First-principles data

1. Ru₃CoY₂P₄ (C222, #21), -1% (001) biaxial strain: PBEsol N(E) within ~0.2 eV of E_F 0.508 states/eV per atom, strain energy 3.680 meV atom⁻¹, ⟨σ_∥⟩ (tension positive) -3.974 GPa
2. ordered Ca₂SnSe₃.₅S₀.₅ (Pm, #6): HSE06 highest zone-center phonon frequency of the computed cell 296.4 1/cm, E_mix (ref. Ca₂SnS₄ and Ca₂SnSe₄, both Pbam) -5.049 meV atom⁻¹
3. L12 Pd₃Ti (Pm3̄m, #221), +1.5% (111) biaxial strain: PBEsol (remark: doubtful: the average over energy may be far from the value at the Fermi level itself, and can even change the other way) N(E) within ~0.2 eV of E_F 0.591 states/eV per atom
4. cinnabar (mercuric sulfide) (P3₂21, #154), +2% (0001) biaxial strain: rev-vdW-DF2 average volume per atom 25.3 Å³ per atom [measured: unstrained HgS (P3221): volume = 23.55 Å³/atom (diffraction)]
5. Ga₃InN₃Sb (P3m1, #156): r²SCAN+SOC N(E) within ~0.2 eV of E_F 0.135 states/eV per atom
6. molybdenum diphosphide (MoP₂) (Cmc2₁, #36), [001]–[010] shear strain: +6.75%: PBEsol (remark: doubtful) room-temperature resistivity 39.9 μΩ-cm [measured: unstrained MoP2 (orthorhombic Cmc21): resistivity = 25.78 μΩ cm (single crystal, 300 K, four-probe resistivity)]
7. CuLuSi (P6₃mc, #186), biaxially strained by +3% in the (0001) plane, cell otherwise fixed: LDA N(E) within ~0.2 eV of E_F 0.165 states/eV per atom, strain energy 26.11 meV atom⁻¹, ⟨σ_∥⟩ (tension positive) 8.380 GPa
8. Al3GaO4 (P1), -1.2% uniaxial strain along [001]: SCAN+rVV10 average volume per atom 14.6 Å³ per atom
9. ZrPtIn (P63/mmc): PBEsol elastic modulus C33 229.7 GPa, elastic modulus C44 44.71 GPa, unscreened plasma energy averaged over polarisation directions 4.704 eV, free-carrier plasma energy in the ab plane 4.008 eV, ħω_p,c 5.853 eV, orientation-averaged ρλ product 14.26 10⁻¹⁶ Ω m²
10. AlRhPt₂ (P4/mmm, #123): r2SCAN (remark: without LO-TO splitting) ω_max(Γ) 239 1/cm
11. D019 Co₃W (P6₃/mmc, #194): PET-OMat-S (machine-learned potential) lowest q = 0 optical phonon frequency ν_opt (minus sign if imaginary) 109.1 1/cm
12. RhTiLiSi (F4̄3m, #216): r2SCAN direction-averaged lattice contribution to the thermal conductivity at 300 K 20.59 W m-1 K-1, Tr(κ_L)/3 at 300 K with zero isotopic mass variance 21.08 W m-1 K-1